Co3Fe3Mn2 in R-3m, No. 166; PET-OMat-S (machine-learned potential); mean atomic volume 10.4 Å^3/atom
SnF4 in C2/c; rVV10; mean atomic volume 12.0 Å^3/atom; vs observed: SnF4 (I4/mmm): volume 13.01 Å³/atom (diffraction)
Pd4Lu in I4/m, No. 87; GGA-PBEsol; bulk elastic modulus 160 GPa
SnSi3O8 in Immm, No. 71; LAK; mean atomic volume 9.0 Å^3/atom